Calculated properties

SiO₂ (silica) (space group Pna2₁, no. 33), (010)-oriented surface, t_film = 14.3 Å | HSE03 | valence band maximum below the vacuum level: 9.1 eV; vs measured: SiO2 (amorphous): ionisation energy = 9.4 eV
Li₃PS₂Se₂ (space group P4̄2₁m, no. 113), (100)-oriented surface, t_film = 12.3 Å | DFT-r2SCAN | valence band maximum below the vacuum level: 6.2 eV
ZrTiO4 (space group Pmn21), (100) surface, 7.8 Å film | DFT-PBE | valence band maximum below the vacuum level: 7.5 eV
Hg2AsI (space group R3m), (11-20) surface, 4.4 Å film | DFT (LDA) | valence band maximum below the vacuum level: 5.8 eV
barium platinum hydride (Ba₂PtH₆) (space group Cmce, no. 64), (110)-oriented surface, t_film = 8.2 Å | DFT-HSE06 | valence band maximum below the vacuum level: 4.4 eV
Sb₂Se₂Te (space group R3̄m, no. 166), free-standing 2D crystal, 2-layer-thick film | DFT-HSE06 | valence band maximum below the vacuum level: 5.3 eV
rutile titanium dioxide, (001)-oriented surface, t_film = 7.4 Å | DFT-PBEsol | valence band maximum below the vacuum level: 5.7 eV; vs measured: ionisation energy = 7.57 eV (single crystal, (001) face, UPS work function plus XPS valence-band edge)
Bi₂Sb₂SeTe₅ (space group Pm, no. 6), free-standing 2D crystal, 3-layer-thick film | r2SCAN+D3(BJ) (remark: doubtful) | valence band maximum below the vacuum level: 5.2 eV
VMoO₅ (vanadyl molybdate) (space group P4/n, no. 85), free-standing 2D crystal, 2-layer-thick film | r2SCAN+rVV10 | valence band maximum below the vacuum level: 6.4 eV
Ga₂TeSe (space group P6₃mc, no. 186), free-standing 2D crystal, 3-layer-thick film | r2SCAN+D3(BJ) (remark: doubtful) | valence band maximum below the vacuum level: 5.7 eV
Ge₂SeTe (space group P2₁/m, no. 11), free-standing 2D crystal, 2-layer-thick film | DFT (LDA) (remark: doubtful: the cells may differ in a second way, such as a distortion that only some of them made, so their differences needn't come from the stated change) | valence band maximum below the vacuum level: 4.2 eV
BiSbSTe₂ (space group C2/m, no. 12), (010)-oriented surface, t_film = 8.4 Å | DFT-PBEsol | valence band maximum below the vacuum level: 5.0 eV
WSSe (space group P3̄m1, no. 164), free-standing 2D crystal, 4-layer-thick film | DFT (LDA) | valence band maximum below the vacuum level: 4.7 eV
gallium aluminum arsenide (Ga₃AlAs₄) (space group Cm, no. 8), (010)-oriented surface, t_film = 9.9 Å | DFT-r2SCAN | valence band maximum below the vacuum level: 5.5 eV
tungsten molybdenum oxide (WMoO₆) (space group Pm, no. 6), free-standing 2D crystal, 2-layer-thick film | SCAN (remark: doubtful) | valence band maximum below the vacuum level: 8.1 eV
gamma-indium monoselenide, free-standing 2D crystal, 2-layer-thick film | MS2 | valence band maximum below the vacuum level: 5.8 eV